Calculated properties

compound & space group & case & functional & computed Eg [eV] & observed \\
\hline
ordered In0.5Ga0.5N & P3m1, no. 156 & - & PBEsol & 0.30 & In0.5Ga0.5N (alloy, wurtzite, P63mc): band gap 1.75 eV (film, 295 K, optical absorption) \\
ordered Ge0.5Si0.5O2 & P-42_1m, no. 113 & (1 0 0) facet, 4.4 Å thick layer & HSE06@PBE & 5.66 & - \\
w-BN & P6_3mc, no. 186 & - & HSE06 & 6.53 & BN (phase not stated): band gap 5.9 eV (298 K) \\
Sb2Se3 & Pnma, no. 62 & isolated sheet, 1 ML & LDA & 0.73 & bulk Sb2Se3 (orthorhombic, Pnma): band gap 1.2 eV (0 K, approximate) \\